* SrTa2O6 (Pnma), on the r2SCAN structure: G0W0 from r2SCAN calculated least direct gap 5.30 eV [experiment: band gap = 4.4 eV (orthorhombic)]
* Mn2ZnAs2 (No. 164), r2SCAN-optimized structure: G0W0 from r2SCAN calculated least direct gap 1.04 eV
* monoclinic thallium gallium selenide (No. 15), geometry: r2SCAN-rVV10: G0W0 from r2SCAN calculated least direct gap 2.40 eV
* titanium(III) oxybromide (TiOBr) (No. 59), cell and atomic positions from r²SCAN+U+rVV10: G0W0 from HSE06 calculated least direct gap 2.91 eV [experiment: band gap = 1.65 eV (bulk)]
* Cs2CdGe3S8 (No. 19): r2SCAN0 calculated least direct gap 4.54 eV [experiment: band gap = 3.38 eV (orthorhombic)]
* spinel ZnFe2O4 (Fd-3m), on the r2SCAN+U structure: HISS calculated least direct gap 3.85 eV [experiment: smallest direct gap = 2.3 eV (spinel, optical)]
* Li2MoO3(TeO3) (P21/c): AM05 calculated least direct gap 3.02 eV
* orthorhombic silicon(IV) selenide: revPBE+D3 calculated least direct gap 1.76 eV
* yttrium scandium aluminium garnet (Y3Sc2Al3O12) (No. 230), r2SCAN-optimized structure: HISS calculated least direct gap 7.03 eV [experiment: band gap = 6.0 eV (garnet, 298 K)]
* Ba3V2O8 (R-3m), on the r2SCAN structure: DD-r2SCANH with spin-orbit coupling calculated least direct gap 6.83 eV [experiment: band gap = 3.57 eV (powder, UV-vis diffuse reflectance)]
* AgBiP2S6 (P-1), on the r2SCAN+rVV10 structure: G0W0 from r2SCAN, plus r2SCAN's shift by spin-orbit coupling calculated least direct gap 1.95 eV [experiment: band gap = 1.7 eV (powder, 295 K, diffuse reflectance)]
* ferroelectric sodium nitrite: LDA calculated least direct gap 2.50 eV [experiment: optical gap = 3.14 eV (single crystal, 298 K, approximate, optical absorption edge)]
* perite (PbBiO2Cl), r2SCAN-optimized structure: LC-ωPBE calculated least direct gap 7.72 eV [experiment: optical gap = 2.45 eV (at an unstated temperature, by diffuse reflectance, on a powder)]
* NaSc(SeO3)2 (No. 62), r2SCAN-optimized structure: HISS calculated least direct gap 6.07 eV [experiment: optical gap = 5.5 eV (298 K, UV-vis diffuse reflectance)]
* Li2In2GeSe6 (No. 9), geometry: r2SCAN-rVV10: HISS calculated least direct gap 2.48 eV [experiment: band gap = 2.3 eV (powder)]
* chalcopyrite cadmium germanium diarsenide, geometry: r2SCAN-rVV10: mBJ calculated least direct gap 0.63 eV [experiment: band gap = 0.57 eV]